Calculated properties

DFT (PBEsol) predicts that the (010) surface of NiAl3 in C2/m (6.9 Å film) has a N(E) within ~0.2 eV of E_F of 0.480 states/eV per atom. HSE06 hybrid DFT predicts that CuTaS3 in Pnma (remark: doubtful: the step to a band edge, which was taken from another method's bands, may not hold here) has a calculated minimum direct energy gap of 1.098 eV. In the lab, CuTaS3 (Pnma) shows an optical gap of 1.0 eV (roughly, at an unstated temperature, by diffuse reflectance, on a powder). DFT (PBEsol) predicts that the (11-20) surface of PtCoO2 in R-3m (5.6 Å film) has a surface formation energy of 1.91 J/m2. SevenNet-0 (machine-learned potential) gives N substituting for O in Cu2O in Pn-3m (1 in 8) a substitution energy of 2.32 eV. DFT (PBEsol) gives PbSn2SSe2 in P-3m1 an enthalpy of formation of -0.48 eV atom⁻¹. DFT (PBEsol) predicts that the (010) surface of cotunnite-type CaH2 in Pnma (5.4 Å film) has a conduction band minimum below the vacuum level of 1.25 eV. DFT (PBE) gives Cu3Ti-type Cu3Sn (001) (9.6 Å film) a N(E) within ~0.2 eV of E_F of 0.388 states/eV per atom. r2SCAN+D3(BJ) predicts that Nb substituting for Zr in HfZrSe3Te in Pm (1 in 4) (remark: doubtful) has a N(E) within ~0.4 eV of E_F of 0.238 states/eV per atom.